| compound | symmetry | case | lab value | functional | remark | E_form [eV per atom] |
|---|---|---|---|---|---|---|
| A-type Pr2O3 | - | - | formation enthalpy -3.8 eV/atom (trigonal) | PBE+D3 | - | -3.32 |
| CuAl2-type Fe2B | - | - | formation enthalpy -66.89 kJ/mol (powder, 298 K) | RPBE | - | -0.29 |
| A15 V3Ge | - | on the r2SCAN structure | formation enthalpy -141.2 kJ/mol (cubic, 298 K) | RPA | - | -0.38 |
| AlB2-type HfB2 | - | - | formation enthalpy -335.98 kJ/mol (AlB2 type, 298 K) | vdW-DF3-opt2 | - | -1.04 |
| Cs2CuNbSe4 | Fddd | - | - | PBE | - | -1.01 |
| Na2In2GeSe6 | Cc | - | - | r2SCAN+D3 | - | -0.84 |
| CrB-type HfPt | - | - | formation enthalpy -226 kJ/mol (experimental value quoted from Gachon et al.) | vdW-DF3-opt2 | - | -1.14 |
| AgBiP2S6 | P-1 | - | - | revPBE | it relaxed far from the starting structure | -0.24 |
| PtHg2 | P4/mmm | - | formation enthalpy -5.5 kcal/mol | revTPSS | - | -0.08 |
| LiSn2As2 | R-3m | - | - | r2SCAN+D4 | - | -0.30 |
| LuAu2 | I4/mmm | - | - | MS2 | - | -0.85 |
| Zr2Ga | I4/mcm | - | formation enthalpy -160 kJ/mol (give or take 0.022, by direct synthesis calorimetry) | PBEsol | - | -0.51 |